With mBEEF, we obtain for the (110) face of Ni3Pd [P4/mmm] (7.3 Å film) a density of states within about 0.2 eV of the Fermi level of 1.056 states/eV per atom, a spin polarisation near the Fermi level of -73.89 % and a largest spin moment on one atom of 0.925 μB.

Calculations on the (010) face of chromium diarsenide (CrAs2) [Cmc21] (22.7 Å film) with LDA (remark: doubtful: it includes the strain energy of another functional's geometry) yield a surface energy of 1.25 J/m².

Calculations on a neutral carbon interstitial defect in NbTaIn2N4 [P-6m2] (32-atom cell) with r²SCAN yield a largest shift of a host atom of 0.703 Å.

With r²SCAN, we obtain for a neutral carbon antisite on the nitrogen site (site 3 of 7) in Mo5Nb3CN7 [Pm] (32-atom cell) a mean outward shift of the defect site's first shell of neighbours of -0.005 Å and a largest shift of a host atom of 0.026 Å.

Calculations on a 2D sheet of CaPS3 with HISS yield an electron affinity of 3.56 eV.

With HSE06, we obtain for a film, in (001) orientation, of AlCuV (about 8 Å thick, with Ag for the outermost Cu) a work function of 4.51 eV.

With LDA, we obtain for the (101) face of Ru3WSi2 [P4/mmm] (11.0 Å film) (remark: doubtful: it includes the strain energy of another functional's geometry) a surface energy of 3.13 J/m².

Calculations on ZrW2Mo3N6 [P312] with LDA yield a computed band gap of 0.00 eV.

Calculations on LaAuCu2 [R3m] with GGA-PBEsol yield a volume of 19.6 Å³ per atom.

With WC, we obtain for the (010) surface of SrZn2Al5 [Immm] (18.3 Å film) a density of states within about 0.2 eV of the Fermi level of 0.364 states/eV per atom.

With r²SCAN, we obtain for the (100) face of ScLiK2Cl6 [I4/m] (10.3 Å film) an ionization energy of 7.22 eV.

With GGA-PBEsol, we obtain for the (100) face of Ni2La3N3P2 [I4/mmm] (7.5 Å film) a density of states within about 0.2 eV of the Fermi level of 0.524 states/eV per atom.

Calculations on InRh2Nb2Sb [I-42d] with sX-LDA yield a computed band gap of 0.57 eV.

Calculations on cadmium replacing tellurium (4-fold site) in digallium pentatelluride (Ga2Te5) [I4/m] (1 in 20) with HSE06 yield a computed widest gap near the Fermi level of 1.574 eV and a computed gap between filled and empty levels of 1.574 eV. As measured, Ga2Te5 (I4/m) has a smallest direct gap of 1.36 eV (film, optical absorption corrected for scattering).

Calculations on a sheet of LaH2Cl [R-3m] (3 layers) with rVV10 yield an electron affinity of 4.11 eV.

With GGA-PBEsol, we obtain for Cr2HfVN4 [R3m] (remark: doubtful) a transverse speed of sound in a polycrystal of 3.940 km/s and an elastic Debye temperature of 623.4 K.

Calculations on Cl substituting for Se (site 1 of 7) in ZrSn3SSe7 [P1] (1 in 14) with HSE06+D3(BJ) (remark: doubtful) yield a net spin moment of the cell of 0.000 μB and a largest spin moment on one atom of 0.000 μB.

With optPBE-vdW, we obtain for Ni4PdSc [F-43m] a formation energy of -0.40 eV per atom.

Calculations on cadmium replacing nickel in NiLaSrO4 [I4mm] (1 in 5) with r²SCAN yield a lattice constant a of 3.875 Å, a lattice constant c of 12.42 Å, a mean distance from the doped site to its 6 nearest neighbours of 2.149 Å and a change in volume per atom of 3.177 %.

With DD-RSH-CAM, we obtain for a neutral barium monovacancy (13-fold site) in Bi2Ba5O2 [P4/mmm] (36-atom cell) a computed widest gap near the Fermi level of 0.659 eV and a largest spin moment on one atom of 0.193 μB.

With r²SCAN, we obtain for the (11-20) face of GaCu4Pt [P-3m1] (6.2 Å film) a surface energy of 1.40 J/m².

Calculations on IrRuMo4WTa [Pmm2] with GGA-PBEsol yield a bulk modulus of 295 GPa.

Calculations on the (010) surface of Nb2W2Mo [Fmm2] (9.0 Å film) with LDA yield a density of states within about 0.2 eV of the Fermi level of 0.795 states/eV per atom.

Calculations on lead replacing germanium in orthorhombic copper germanate [Pmma] (1 in 8) with MACE-MPA-0+D3(BJ) (machine-learned potential) (remark: not the ground state) yield a substitution energy of 3.00 eV.